ThNi2P2 [Pnma] by r2SCAN meta-GGA -> shear modulus of elasticity 59.5 GPa, Young modulus 158 GPa, Poisson's ratio 0.33, calculated density 8.62 g/cm^3, bulk modulus 147 GPa, universal anisotropy factor AU 1.3
Rh3Bi [Pm-3m] by r2SCAN meta-GGA -> EFG Vzz (Rh) -4.85 ×10²¹ V/m², Rh quadrupolar asymmetry parameter ηQ 0.00, EFG Vzz (Bi) 0.00 ×10²¹ V/m²
AuNi₂Nb₂ [P4/mbm, No. 127] by r2SCAN meta-GGA -> dNN(Ni–Ni) 2.40 Å, closest Nb–Ni contact distance 2.52 Å, closest Ni–Au contact distance 2.67 Å
monoclinic hafnium dioxide [P2₁/c, No. 14] by r2SCAN meta-GGA -> shear modulus of elasticity 103 GPa, Young modulus 265 GPa, Poisson's ratio 0.29, calculated density 10.1 g/cm^3, bulk modulus 196 GPa, universal anisotropy factor AU 0.58 [experiment: shear modulus 109.2 GPa (powder, sonic resonance at room temperature), Young's modulus 240 GPa (monoclinic, 298 K), density 10.108 g/cm³ (monoclinic, baddeleyite type, 298 K, X-ray density), bulk modulus 195 GPa (X-ray diffraction under pressure); HfO2 (phase not stated): Poisson's ratio 0.25 (bulk value)]
ZnPdMgSr [R3m, No. 160] by r2SCAN meta-GGA -> 400–700 nm absorption cross section per volume of a sphere in water in the small-particle limit 42 μm²/μm³, 700–1350 nm absorption cross section per volume of a sphere in water in the small-particle limit 5.8 μm²/μm³
SnCoLi₂O₄ [C2, No. 5] by r2SCAN+U -> enthalpy of formation -1.90 eV/atom
Sn₂CuCoHf₂ [P3m1, No. 156] by r2SCAN meta-GGA -> imaginary part of the dielectric constant due to interband transitions at 0.5 eV 1.4, imaginary part of the dielectric constant due to interband transitions at 0.75 eV 7.4, imaginary part of the dielectric constant due to interband transitions at 1 eV 31, imaginary part of the dielectric constant due to interband transitions at 1.25 eV 31, imaginary part of the dielectric constant due to interband transitions at 1.5 eV 22, imaginary part of the dielectric constant due to interband transitions at 2 eV 19
C₁₈H₁₀CuN₄O₄ [P-1, No. 2] by r2SCAN+rVV10 -> elastic tensor component C24 -0.5 GPa, elastic tensor component C25 -1.1 GPa, elastic tensor component C26 3.2 GPa, elastic tensor component C34 9.0 GPa, elastic tensor component C35 -0.3 GPa, elastic tensor component C36 -3.4 GPa
RhNiGe₂ [Pmn2₁, No. 31] by r2SCAN meta-GGA -> average Bader volume of Ni 12.1 Å3, average Bader volume of Rh 16.5 Å3, average Bader volume of Ge 14.3 Å3
CrBaCsF₆ [Imma, No. 74] by r2SCAN+U -> net magnetization 0.33 μ_B/atom
K3Cd2Cl2F5 [I4/mmm] by r2SCAN meta-GGA -> electron DOS effective mass 0.51 m0, effective conduction band density of states (300 K) 9e+18 cm⁻³, splitting between the lowest and second-lowest conduction bands 1.35 eV, effective mass of a hole (m*h) 3.5 m0, hole density-of-states effective mass 10 m0, effective density of states in the valence band at 300 K 8.4e+20 cm⁻³
CuAg₂LaF₈ [P-1, No. 2] by r2SCAN meta-GGA (remark: metallic, and in good metals electrons carry most of the heat) -> Pugh's ratio B/G 3.42, speed of sound (longitudinal) 4.19 km s⁻¹, vt 1.92 km s⁻¹, average speed of sound 2.16 km s⁻¹, θD 264 K, glass limit of κ_lat 0.75 W/(m K)
InNb₄C₂As [P-6m2, No. 187] by r2SCAN meta-GGA -> mean interband ε″ (800–2500 nm) 29
AlNiCoSc₂ [Imm2, No. 44] by r2SCAN meta-GGA -> net magnetization 0.00 μ_B/atom
ZnLiKSe₂ [I-4m2, No. 119] by r2SCAN meta-GGA -> effective mass of conduction electrons within the a–b plane 0.22 m0, conduction-band effective mass along c 0.26 m0
Zn₅Sc₃ [I4/mmm, No. 139] by r2SCAN meta-GGA -> electron occupation of the 3d subshell per scandium atom 2.3, occupied Sc 3d band centre relative to EF -1.69 eV, electron occupation of the 3d subshell per zinc atom 9.9, occupied Zn 3d band centre relative to EF -7.45 eV
Au₃Mg₅Sr [Cmcm, No. 63] by r2SCAN meta-GGA -> ωp 4.84 eV, root-mean-square Fermi velocity 7.11 ×10⁵ m/s, electrical resistivity times electron MFP 15.8 ×10⁻¹⁶ Ω m², ħω_p,min 3.63 eV, largest principal plasma frequency 5.54 eV, ρλ product along the best axis 12.2 ×10⁻¹⁶ Ω m²
orthorhombic perovskite thulium nickelate by r2SCAN+U (remark: 4f levels left out) -> calculated energy band gap 0.00 eV
La2Mg3Ni2Zn [Cm] by r2SCAN meta-GGA -> elastic tensor component C11 97.0 GPa, elastic tensor component C12 45.4 GPa, elastic tensor component C13 32.7 GPa, elastic tensor component C22 74.6 GPa, elastic tensor component C23 61.0 GPa, elastic tensor component C33 77.2 GPa
BiSr₂BaNa₃Sb₂ [Amm2, No. 38] by r2SCAN+rVV10 -> average Bader volume of Na 10.7 Å3, average Bader volume of Ba 31.6 Å3, average Bader volume of Sr 23.4 Å3, average Bader volume of Bi 67.4 Å3, average Bader volume of Sb 59.7 Å3
Ra₃Nb₂O₁₈P₄ [P-1, No. 2] by r2SCAN meta-GGA -> mean Bader charge on radium atoms 1.75 e, mean Bader charge on niobium atoms 2.90 e, mean Bader charge on phosphorus atoms 3.88 e, mean Bader charge on oxygen atoms -1.48 e
Au₄PdHf [C2/m, No. 12] by r2SCAN meta-GGA -> reflectance at 450 nm 47 %, reflectance at 550 nm 51 %, reflectance at 633 nm 54 %, reflectance at 650 nm 54 %
Zr₂ScYP₄ [P2/m, No. 10] by r2SCAN meta-GGA -> ωp 4.98 eV, root-mean-square Fermi velocity 6.87 ×10⁵ m/s, electrical resistivity times electron MFP 14.4 ×10⁻¹⁶ Ω m², ħω_p,min 4.73 eV, largest principal plasma frequency 5.15 eV, ρλ product along the best axis 13.6 ×10⁻¹⁶ Ω m²
CoTlNaCl₄ [P2₁/m, No. 11] by r2SCAN+U+rVV10 -> closest Co–Cl contact distance 2.26 Å, closest Na–Cl contact distance 2.76 Å, closest Tl–Cl contact distance 3.06 Å